First-principles data

Measurements on VSi2 (P6222) find a = 4.562 Å (hexagonal). According to RPBE, hexagonal vanadium silicide (VSi2) [#180] (C40 phase) has a length of lattice vector a of 4.589 Å and a c lattice constant of 6.397 Å. According to r2SCAN+rVV10, GaN with dual cation substitution by Be (16.7%) and Hf (16.7%) in the layered-hexagonal (h-BN-type) phase, layers held planar (0 GPa, Ga32Be8Hf8N48 quasirandom supercell, single configuration) (remark: not checked against measurements) has a unit-cell dimension a of 3.297 Å and a c-axis lattice constant of 4.739 Å. At the r2SCAN+rVV10 level, perovskite (CaTiO3)_8 containing 2 Ca-site Sr and 2 Ti-site Zr (single SQS, fully relaxed, space group Cc, pseudocubic a ≤ b ≤ c) (remark: not checked against measurements) shows a length of lattice vector a of 3.871 Å, a unit-cell dimension b of 3.871 Å, a c lattice parameter of 3.944 Å and a V_cell/Z of 59.09 Å3. At the LDA level, rock salt AlN with C on 4.17% of the anion sites and O on 4.17% of the anion sites (σ = 0, Al48C2N44O2 supercell) (remark: not checked against measurements) shows a unit-cell dimension a of 4.021 Å. According to LDA, strontium and titanium co-doped GaN, rocksalt phase, at 4.17% and 4.17% of the cation sites, respectively (0 GPa, Ga44Sr2Ti2N48 quasirandom supercell, single configuration) (remark: not checked against measurements) has a unit-cell dimension a of 4.236 Å. At the PBEsol level, layered hexagonal phase of ZnO with a manganese cation fraction of 16.7%, constrained to stay flat (0 GPa, Zn40Mn8O48 quasirandom supercell, single configuration) (remark: not checked against measurements) shows a unit-cell dimension a of 3.438 Å and a c-axis lattice constant of 4.480 Å. According to r2SCAN, hexagonal cadmium selenide (CdSe) [#186] (wurtzite-type crystal structure) has a length of lattice vector a of 4.337 Å and a c lattice constant of 7.075 Å. At the LDA level, layered hexagonal (held flat) ZnS with Cd on 25% of the cation sites (stress-free, one quasi-random Zn36Cd12S48 cell) (remark: not checked against measurements) shows a unit-cell dimension a of 4.004 Å and a c-axis lattice constant of 5.630 Å. According to r2SCAN, layered hexagonal (held flat) GaN with Lu on 33.3% of the cation sites (clamped to the wurtzite phase's (0001) plane at -1% biaxial strain, one quasi-random Ga32Lu16N48 cell) (remark: not checked against measurements) has a unit-cell dimension a of 3.331 Å and a c-axis lattice constant of 5.230 Å. At the LDA level, CaTiO3 perovskite, 2 Ca replaced by K and 2 Ti replaced by Nb, 8 formula units (single SQS, fully relaxed, space group Cc, pseudocubic a ≤ b ≤ c) (remark: not checked against measurements) shows a length of lattice vector a of 3.816 Å, a unit-cell dimension b of 3.816 Å, a c lattice parameter of 3.839 Å and a V_cell/Z of 55.90 Å3. Experimentally, LuAlSi (Cmcm) has a = 3.961, b = 10.047, c = 5.61 Å (295 K, XRD, on the paper's own axes). At the r2SCAN level, orthorhombic lutetium aluminum silicide (LuAlSi) [#63] shows a length of lattice vector a of 3.9441 Å, a unit cell dimension b of 9.9928 Å and a c lattice constant of 5.5839 Å. According to PBEsol, polar orthorhombic Hf0.25Zr0.75O2 (space group 29) with cation-site La at 12.5% and compensating O vacancies on 3.12% of the O sublattice (0 GPa, Zr21Hf7La4O62 quasirandom supercell, single configuration) (remark: not checked against measurements; the polar phase is strongly distorted) has a unit-cell dimension a of 5.251 Å, a cell length b of 5.120 Å and a c-axis lattice constant of 5.174 Å.